Computed values

At the r²SCAN level, Ag2S3Si [Cmc2_1] shows an average volume per atom of 21 A^3/atom.

According to r²SCAN, chalcopyrite AgGaSe2 has an average volume per atom of 25 A^3/atom. As measured, it has a volume of 24.26 Å³/atom (diffraction).

At the r2SCAN+rVV10 level, Cs2TiCl6 [Fm-3m] shows an average volume per atom of 29 A^3/atom. Measurements on Cs2TiCl6 (Fm-3m) find a volume of 29.64 Å³/atom (diffraction).